At the LDA (VWN) level, BaHI in P4/nmm, tetragonal shows a theoretical E$_g$ of 2.24 eV. At the EAM (force field) level, Ni$_2$PtFe$_2$ in R$\bar{3}$m, rhombohedral (remark: without LO-TO splitting) shows a highest optical phonon frequency at Γ of 292 cm-1. At the PW91 level, B2 CsCl ((111) plane strained biaxially by +1%, remaining dimensions unchanged) shows a total energy per atom referenced to zero strain of 0.068 meV atom⁻¹ and a direction-averaged in-plane stress σ$_{ip}$ (positive for tension) of 0.314 GPa. According to PBE+D3(BJ), HfSSe in P21/m (+1.6% uniaxial strain along [001], other dimensions held) has a total energy per atom referenced to zero strain of 2.206 meV atom⁻¹ and an axial stress under uniaxial loading (tensile positive) of 2.000 GPa. At the GFN1-xTB (tight binding) level, B$_5$P$_3$AsSb in R3m, rhombohedral shows a Hill shear modulus of 119.3 GPa, a Hill-averaged Young's modulus of 284.5 GPa, a ν$_H$ of 0.192, an empirical-model Hv of 18.02 GPa, a longitudinal wave velocity of the polycrystalline aggregate of 8.465 km s⁻¹ and an isotropic aggregate V$_S$ of 5.225 km s⁻¹. At the GGA-PBEsol level, CoNi3Ge2Si2 in Pmm2 shows a formation enthalpy of -0.39 eV atom⁻¹. According to GGA-PBEsol, CdPbSSe in P6$_3$mc, hexagonal has a theoretical E$_g$ of 1.02 eV. At the GGA-PBEsol level, Ni$_{12}$Fe$_3$Mn in P4/mmm, tetragonal ((001) biaxial strain, ε = -1.6%) shows a magnetization M of 1.19 μB per atom. According to DFT-LDA, monoclinic CoSb2 in P21/c (-1.2% uniaxial strain along [100]) has a theoretical E$_g$ of 0.00 eV. Measurements on unstrained CoSb2 (P21/c) find a band gap of 0.17 eV (thermal gap). According to GFN1-xTB (tight binding), Pb$_2$SeTe in R$\bar{3}$m, rhombohedral (under an applied pressure of 1 GPa) has a V/N of 27.6 Å³/atom. At the GGA-PBEsol level, GaIn$_2$AsSb$_2$ in Pmn2$_1$, orthorhombic (uniaxial strain ε = -1.2% along [100]) shows an a-axis lattice constant of 4.363 Å, a b-axis length of 13.27 Å, a c-axis lattice parameter of 6.259 Å, a ρ$_{calc}$ of 5.663 g/cm³, an average nearest-neighbour interatomic distance of 2.609 Å and a min. As–1NN distance of 2.458 Å. According to GGA-PBE, Fe4Co3Ni in Im-3m (-1% uniaxial strain along [111]) has a theoretical E$_g$ of 0.00 eV. At the GGA-PBE level, CuPt-ordered GaAlAs2 in R3m (-3% uniaxial strain along [0001]) shows an average transverse strain of 0.618 %. According to MACE-MPA-0 (machine-learned potential), Nb$_2$AsP in Imm2, orthorhombic (uniaxial strain ε = +0.5% along [100]) has a total energy per atom referenced to zero strain of 0.342 meV atom⁻¹ and an axial stress under uniaxial loading (tensile positive) of 1.309 GPa. At the GGA-PBEsol level, rock-salt SnS in Fm$\bar{3}$m, cubic shows a longitudinal wave velocity of the polycrystalline aggregate of 4.462 km s⁻¹, an isotropic aggregate V$_S$ of 2.518 km s⁻¹ and a Debye temperature (elastic) of 290.8 K. Measurements on SnS (Pnma) find a longitudinal speed of sound of 3715 m/s (ultrasonic pulse echo) and a transverse speed of sound of 1701 m/s, or 1.701 km/s (ultrasonic pulse echo). Measurements on SnS (phase not stated) find a Debye temperature of 270 K (80 K). At the PET-MAD-S 1.6 (machine-learned potential) level, Te$_2$MoO$_9$ in P4/mmm, tetragonal shows a compression modulus of 189 GPa. According to BLYP, AlAuC$_2$O$_6$ in R$\bar{3}$, rhombohedral has a V/N of 11.4 Å³/atom. At the GGA-PBEsol level, a 2D slab of SnSe (constrained to the GeSe lattice) shows an E$_{vac}$ − E$_{CBM}$ of 3.21 eV. According to revPBE, bcc Fe in Im-3m (started as Fmmm) has an electronic DOS in a window of about ±0.2 eV centered on the Fermi energy of 0.951 states/eV per atom, an average v$_F$ of 3.981 10⁵ m/s, a spin polarization P close to the Fermi level of 47.43 % and a maximum local spin moment of 2.254 Bohr magnetons. Measurements on it find an ordered moment of 2.2 μB (for Fe, neutron scattering). According to r²SCAN, TiWSi$_2$ in Pmm2, orthorhombic has a theoretical E$_g$ of 0.00 eV. At the GGA-PBE level, FeBiSc$_2$O$_6$ in Cm, monoclinic ((001) biaxial strain, ε = +1%) shows a magnetization M of 0.50 μB per atom. According to MACE-MPA-0 (machine-learned potential), GaAlSe$_3$ in R32, rhombohedral has a lowest zone-center optical phonon frequency (negative if imaginary) of 43.64 cm-1. According to WC, Sn$_2$Na in I4/mmm, tetragonal has a theoretical E$_g$ of 0.00 eV. According to rigid-ion Morse (force field), ZnMg$_3$O$_4$ in Cmmm, orthorhombic has a lowest zone-center optical phonon frequency (negative if imaginary) of 170.2 cm-1.